DFT results

| Compound | Symmetry | Case | experiment | Functional | Remark | Result |
|---|---|---|---|---|---|---|
| trimolybdenum phosphide | Pm-3n, cubic | - | - | optB88-vdW | - | formation energy -0.1 eV/atom |
| Cd2Zn3S2Te3 | R3m, rhombohedral | (0001) plane strained biaxially by +0.8% | - | HSE06 hybrid DFT | - | strain normal to the (0001) plane -0.523 % |
| K2Be2PAs | P-6m2, hexagonal | - | - | vdW-DF-cx | - | volume 22 Å³/atom |
| PbGeO4 | P-421m | on the lattice of SnGeO4 | - | HISS | - | calculated smallest direct gap 3.559 eV |
| B2 PdAl | - | - | - | vdW-DF3-opt2 | - | density of states within about 0.4 eV of the Fermi level 0.319 states/eV per atom |
| Hf2SnS2Se4 | P3m1, trigonal | uniaxial strain ε = -2% along [11-20] | - | HSE06+D3(BJ) | - | volume 23 Å³/atom |
| LaAlPAs | Cm, monoclinic | - | - | HSE06 hybrid DFT | - | density 4.326 g/cm³; mean distance to the nearest neighbour 2.491 Å; lattice constant a 14.40 Å; lattice constant b 4.143 Å; lattice constant c 7.139 Å; β of the conventional cell 101.5 ° |
| Ba2Ge3Si | P-6m2 | - | - | HSE06 hybrid DFT | - | calculated band gap 0.0 eV |
| Hg3In3As2PSe3 | Cm, monoclinic | - | - | GGA-PBEsol | - | bulk modulus 55 GPa |
| Sc2NS | R-3m, rhombohedral | - | - | GGA-PBEsol | - | density of states within about 0.4 eV of the Fermi level 0.316 states/eV per atom; highest zone-centre vibration of the computed cell 451.9 cm⁻¹ |
| Ti5InAl4 | P4/mmm | - | - | PET-MAD-S 1.6 (machine-learned potential) | - | shear modulus (Hill average) 66.19 GPa; Young's modulus (Hill average) 165.1 GPa; elastic constant C11 206.3 GPa; elastic constant C12 38.25 GPa; elastic constant C13 83.25 GPa; elastic constant C33 158.7 GPa |
| Al5NAs2PSb | Cm, monoclinic | - | - | GGA-PBEsol | - | highest zone-centre vibration of the computed cell 656.9 cm⁻¹; energy of mixing from Al5NAs3Sb and Al5NP3Sb in the Cm structure -1.603 meV/atom |
| SrNbNO2 | P4mm, tetragonal | [100]–[001] shear strain: +3% | unstrained SrNbNO2 (perovskite, I4/mcm): band gap 1.8 eV (powder, UV-vis diffuse reflectance spectroscopy) | GW (G0W0@PBE) | - | calculated smallest direct gap 3.275 eV |
| Sr2PtAu | P4/mmm | - | - | SCAN | - | formation energy -0.9 eV/atom |
| Pb3ZnSTeSe2 | Amm2, orthorhombic | - | - | DFT-LDA | doubtful: it relaxed to a cell whose proportions differ from the given one's by over 8% | energy of mixing from Pb3ZnSTe3 and Pb3ZnSSe3 in the Amm2 structure 28.88 meV/atom |
| TiCu2 | P4/nmm | - | - | r2SCAN meta-GGA | - | density of states within about 0.2 eV of the Fermi level 0.497 states/eV per atom; Drude plasma energy (mean over directions) 4.162 eV; Drude plasma energy (in the basal plane) 4.411 eV; Drude plasma energy (along c) 3.613 eV; resistivity times mean free path, ρλ (mean over directions) 12.62 10⁻¹⁶ Ω m²; resistivity times mean free path, ρλ (in the basal plane) 11.70 10⁻¹⁶ Ω m² |